- MgAt2 (P42/nmc): r²SCAN+D3(BJ) calculated minimum direct band gap 2.775 eV
- GaAl2P2Sb (Imm2): PBEsol0 calculated minimum direct band gap 2.062 eV
- KSrP (potassium strontium phosphide) (F-43m): QSGW calculated minimum direct band gap 2.856 eV
- Ga7P4As3 (R3m): hybrid DFT (HSE06) calculated minimum direct band gap 1.991 eV
- TaGaSeCl4 (C2), -3% uniaxial strain along [100]: TM calculated minimum direct band gap 1.907 eV
- Cd4SSeTe2 (P3m1): hybrid DFT (HSE06) calculated minimum direct band gap 0.987 eV
- Ca2Si (Fm-3m), +1.5% uniaxial strain along [001]: M05 calculated minimum direct band gap 1.707 eV; vs experimental value: unstrained Ca2Si (Pnma): band gap = 0.9 eV (298 K)
- Ga5In3N8 (P3m1): evGW0@PBEsol calculated minimum direct band gap 1.145 eV
- ordered CdSe0.2Te0.8 (R3m): r²SCAN0 calculated minimum direct band gap 2.123 eV; vs experimental value: CdSe0.2Te0.8 (alloy, F-43m): band gap = 1.43 eV (photoluminescence)
- BaSb2As2O11 (R-3m): MS0 calculated minimum direct band gap 1.471 eV
- tellurium dioxide (C2), P = 3 GPa: DFT (r2SCAN) calculated minimum direct band gap 3.341 eV; vs experimental value: TeO2 (alpha-TeO2 (paratellurite), P41212) at ambient pressure: smallest direct gap = 3.79 eV (powder, diffuse reflectance spectroscopy)
- indium(III) phosphide, uniaxial [110] strain of +2.4%, laterally clamped: DFT (r2SCAN) calculated minimum direct band gap 0.827 eV; vs experimental value: unstrained InP (sphalerite, F-43m): band gap = 1.35 eV (at Γ)
- ZnIr2Se4 (zinc iridium selenide) (Fd-3m): SCAN0 calculated minimum direct band gap 2.627 eV
- CaBr2 (R-3m): r²SCAN+D4 calculated minimum direct band gap 5.367 eV
- ordered AlAs0.4Sb0.6 (R3m), lattice fixed to that of Ga5As2Sb3: DFT (r2SCAN) calculated minimum direct band gap 0.900 eV
- H2SeCl (P1), P = 2 GPa: r²SCAN0 calculated minimum direct band gap 4.503 eV
- KAgZn3O4 (Cm): DFT (PBEsol) calculated minimum direct band gap 0.324 eV
- SrGa2Se2Te2 (Cccm): DFT (PBEsol) calculated minimum direct band gap 1.036 eV
- ZrTiSnS6 (P3m1): DFT-LDA calculated minimum direct band gap 0.482 eV
- β-SrHN: revM06 calculated minimum direct band gap 4.735 eV
- Zn3InGaO6 (zinc indium gallium oxide) (R3m): GAM calculated minimum direct band gap 1.271 eV
- B2 rubidium iodide: mTASK calculated minimum direct band gap 7.546 eV; vs experimental value: RbI (rock salt, Fm-3m): band gap = 6.3 eV (mostly low-temperature values)
- ZrCoBi (F-43m), -2% uniaxial strain along [110]: hybrid DFT (HSE06) calculated minimum direct band gap 2.141 eV
- K2SnMg2Te4 (C2/m): DFT-LDA calculated minimum direct band gap 1.201 eV
- YCuSnSe2S (Cc), +2.4% biaxial strain parallel to (100): evGW@r²SCAN calculated minimum direct band gap 2.137 eV
- InSiS3 (P-31m), +0.5% biaxial strain parallel to (0001): DFT-LDA calculated minimum direct band gap 1.887 eV
- hafnium germanate (Cmmm), +3% biaxial strain parallel to (001): DD-r²SCANH calculated minimum direct band gap 4.048 eV
- W3S5Te (Cm): DD-PBE0 calculated minimum direct band gap 1.502 eV
- B1 yttrium mononitride: vdW-DF calculated minimum direct band gap 0.780 eV; vs experimental value: smallest direct gap = 1.45 eV (powder, optical absorption edge)
- In7P5Sb2 (R3m): HISS calculated minimum direct band gap 0.388 eV, directionally averaged hole effective mass (harmonic mean) 0.160 mₑ
- CsHF (C2/m): hybrid DFT (HSE06) calculated minimum direct band gap 7.383 eV
- HgZnCdSe3 (Cc), -1% uniaxial strain along [010]: TPSSh calculated minimum direct band gap 0.969 eV